First-principles data

1. NiSiGe (P4/mmm, tetragonal), m/n superlattice, m = 2, n = 2: DFT-PBEsol volume per atom 14.1 Å³/atom
2. CaAg2Ge2 (calcium silver germanide) (I4/mmm, tetragonal): PET-MAD-S 1.6 (machine-learned potential) volume per atom 20.4 Å³/atom [expt.: volume 20.49 Å³/atom (diffraction)]
3. Ag2ScAlO4 (silver scandium aluminum oxide) (P2/m, monoclinic), m/n superlattice, m = 3, n = 3: MACE-MPA-0 (machine-learned potential) volume per atom 12.8 Å³/atom
4. intermetallic ZnRuPt3 (P2/m, monoclinic), m/n superlattice, m = 1, n = 1: DFT-PBEsol volume per atom 14.4 Å³/atom